PdIrBaO6 in P312, trigonal by r²SCAN (remark: doubtful: it includes the strain energy of another functional's geometry) => formation energy -1.27 eV/atom
Mn2Fe3Al3 in Immm by HSE06 (remark: doubtful: it includes the strain energy of another functional's geometry) => formation energy 0.66 eV/atom
TaTiZrGe2 in Cmmm, orthorhombic by HSE06 => formation energy -0.74 eV/atom
FeTi4 in I4/m, tetragonal by vdW-DF-cx (remark: doubtful: it includes the strain energy of another functional's geometry) => formation energy -0.17 eV/atom
Ba4Sr2AlGaO2 in I4/mmm by HSE06 => formation energy -1.15 eV/atom
Hg3ZnBeTe5 in P1, triclinic by PBEsol => formation energy -0.22 eV/atom
CoTiGeSi in Pmn21, orthorhombic by PBEsol => formation energy -0.48 eV/atom
BNbO4 in F-43m, cubic by r²SCAN => formation energy -2.64 eV/atom
Ta3Hf2Sb4 in Cm, monoclinic by r²SCAN => formation energy -0.26 eV/atom
ZrMnSrN3 in P21/m, monoclinic by r²SCAN (remark: doubtful) => formation energy -1.13 eV/atom
HgAg2GeS3Se in Cm, monoclinic by LDA (remark: doubtful: it includes the strain energy of another functional's geometry) => formation energy -0.23 eV/atom
YLuBiSbO8 in C2 by PBEsol => formation energy -2.23 eV/atom
ZnCd5S4Te2 in Pmm2, orthorhombic by r²SCAN => formation energy -0.70 eV/atom
AuCuS4 in P2/c by r²SCAN => formation energy -0.12 eV/atom
Tl2CuAgCl6 in I4/mmm, tetragonal by r²SCAN+SOC (remark: doubtful: it includes the strain energy of another functional's geometry) => formation energy -0.86 eV/atom
AlTa3 in Cmcm, orthorhombic by LDA (remark: doubtful: it includes the strain energy of another functional's geometry) => formation energy -0.12 eV/atom [experiment: AlTa3 (phase not stated): formation enthalpy = -37.2 kJ/mol (298 K, Knudsen effusion mass spectrometry)]
Ga8Au3Ag3Sr2 in Immm, orthorhombic by MACE-MPA-0 (machine-learned potential) => formation energy -0.33 eV/atom
ilmenite NiTiO3 in R-3 by r²SCAN+rVV10 (remark: not the ground state; doubtful: it includes the strain energy of another functional's geometry) => formation energy -2.53 eV/atom [experiment: formation enthalpy = -1202 kJ/mol, or -2.492 eV/atom (298 K, Kubaschewski's thermochemical tables)]
Ti4Sr5BaO14 in Cmmm, orthorhombic by HSE06 => formation energy -3.25 eV/atom
V4O2HF7 in P1 by vdW-DF2 (remark: doubtful: it includes the strain energy of another functional's geometry) => formation energy -2.71 eV/atom
GeSe2 in P41212 by MACE-MPA-0 (machine-learned potential) => formation energy -0.22 eV/atom [experiment: GeSe2 (phase not stated): formation enthalpy = -93.2 kJ/mol (single crystal, 298.15 K, mean of two discrepant calorimetric methods, uncertainty 12 kJ/mol, fluorine combustion)]
Bi3SbSeTe5 in Pm, monoclinic by r²SCAN+D3(BJ) => formation energy -0.26 eV/atom
FeV3Hf2 in P63/mmc, hexagonal by r²SCAN => formation energy -0.08 eV/atom
ZnKP in P63/mmc, hexagonal by r²SCAN => formation energy -0.59 eV/atom
Ti5ZrHf2N8 in R3m, rhombohedral by r²SCAN => formation energy -1.89 eV/atom
VTi2C3 in I4/mmm, tetragonal by rVV10 (remark: doubtful: it includes the strain energy of another functional's geometry) => formation energy -0.71 eV/atom
Ru3Rh2Co7 in P3m1 by r²SCAN (remark: doubtful) => formation energy 0.10 eV/atom
TiNb5Ge2 in Amm2 by PET-MAD-S 1.6 (machine-learned potential) => formation energy -0.27 eV/atom
AlCo2Zr2 in Immm, orthorhombic by LDA (remark: doubtful: it includes the strain energy of another functional's geometry) => formation energy -0.53 eV/atom
Ag2AlGaSe4 in Pc by PET-OMAD-S (machine-learned potential) => formation energy -0.49 eV/atom
Al4InP2As3 in Imm2, orthorhombic by PBEsol => formation energy -0.42 eV/atom
Cd2Mg2RbKCs2Sb4 in Fmm2, orthorhombic by SCAN => formation energy -0.57 eV/atom